Computed values

| Crystal | Space group | System | Method | Result | experiment |
|---|---|---|---|---|---|
| Cu3Au-type VPt$_3$ | - | [001] axis strained uniaxially by +1.5% | CHGNet 0.3.0 (machine-learned potential) | volume 15.1 Å³ per atom | unstrained VPt3 (Pm-3m): volume = 14.59 Å³/atom (diffraction) |
| Cr$_2$Sn | I4/mmm | - | mBEEF | density of states within about 0.2 eV of the Fermi level 0.770 states/eV per atom; mean Fermi velocity 3.504 10⁵ m/s | - |